First-principles data

Within DFT (LDA), Ge_Al (site 2 of 3) in Ga2Al3N2P3 (P1) (1 out of 9) is found to have a theoretical E_LUMO − E_HOMO of 0.000 eV.
In experiments on bulk MgGeO3 (Pbca), the optical gap is 5.68 eV (polycrystal, 295 K, diffuse reflectance). The (110) surface of post-perovskite MgGeO3 (Cmcm) (8.1 Å film) was studied in DFT-HSE06, where its theoretical band-gap energy equals 3.73 eV.